DFT results

Compound  Symmetry  System  lab value  Functional  Remark  Result
orthorhombic ordered In0.6Al0.4P0.6As0.4  #44  (100)-oriented surface, film 6.1 angstroms in thickness  -  HSE06  -  computed E_g^dir 1.335 eV
low cristobalite (SiO2)  -  -  SiO2 (P42/mnm): optical gap 8.75 eV (single crystal, 290 K, optical absorption threshold)  PBEsol+D3(BJ)  -  computed E_g^dir 5.656 eV
orthorhombic ScAgSe2  #19  -  -  HSE06  -  computed E_g^dir 1.729 eV
rhombohedral ZrS2  #166  -  -  r²SCAN+D3(BJ)-ATM  -  computed E_g^dir 1.913 eV
RbK5P2  P3m1  (11-20) surface, 5.7 Å film  -  r²SCAN  -  computed E_g^dir 0.148 eV
orthorhombic BiSeI  #62  (010)-oriented surface, film 6.3 angstroms in thickness  BiSeI (Pnma): smallest direct gap 1.39 eV (film, room-temperature photoluminescence peak)  r²SCAN  -  computed E_g^dir 1.678 eV
GaPbIO6  P312  -  -  HSE06  -  computed E_g^dir 3.729 eV
rhombohedral InS  #166  sheet, number of layers: 2  bulk InS (Pnnm): smallest direct gap 2.44 eV (single crystal, 300 K, optical measurements)  rVV10  -  computed E_g^dir 1.051 eV
cubic Rb2LiAlH6  #225  (110)-oriented surface, film 5.6 angstroms in thickness  -  r²SCAN  -  computed E_g^dir 2.903 eV
monoclinic ordered Hg0.2Zn0.8Se0.2Te0.8  #8  -  -  HISS  -  computed E_g^dir 1.679 eV
CsK2At3  P-3m1  (10-10) surface, 9.0 Å film  -  PBEsol  -  computed E_g^dir 2.360 eV
tetragonal ordered Sc0.5In0.25Al0.25N  #123  (110)-oriented surface, film 4.4 angstroms in thickness  -  HSE06  -  computed E_g^dir 1.467 eV
cubic Cs2RbAsF6  #225  -  -  HISS+SOC  -  computed E_g^dir 6.479 eV
tetragonal Pb2HfRuO6  #87  (100)-oriented surface, film 5.6 angstroms in thickness  -  HSEsol  doubtful: the run may have ended in a false, metastable or unconverged electronic or spin state  computed E_g^dir 1.827 eV; maximum spin magnetic moment on a single atom 0.028 μ_B
HfZrSn2S8  -  (100) film, about 12 Å thick  -  HISS  -  computed E_g^dir 1.758 eV
1T-SnSSe  -  sheet, number of layers: 3  -  r²SCAN+D3(BJ)  -  computed E_g^dir 1.334 eV
trigonal PtSSe  #164  sheet, 1 ML  -  rVV10  -  computed E_g^dir 1.547 eV
orthorhombic MgHN  #40  (110)-oriented surface, film 5.3 angstroms in thickness  -  PBEsol  -  computed E_g^dir 1.910 eV
tetragonal Zn3SSe2  #119  (100)-oriented surface, film 5.9 angstroms in thickness  -  HSE06  -  computed E_g^dir 3.026 eV
orthorhombic Ag2HgGeS2Te2  #42  (110)-oriented surface, film 12.0 angstroms in thickness  -  HSE06  -  computed E_g^dir 1.879 eV
Ba2MgBi2  Cmc21  (110) surface, 19.2 Å film  -  HSEsol  -  computed E_g^dir 0.932 eV
orthorhombic Sb2OS2  #36  (110)-oriented surface, film 14.8 angstroms in thickness  -  HSEsol  -  computed E_g^dir 2.239 eV
triclinic Y3CuO6  #2  -  -  PBEsol  -  computed E_g^dir 1.019 eV
monoclinic SrGeV2O8  #12  (100)-oriented surface, film 8.4 angstroms in thickness  -  HSE06  -  computed E_g^dir 2.584 eV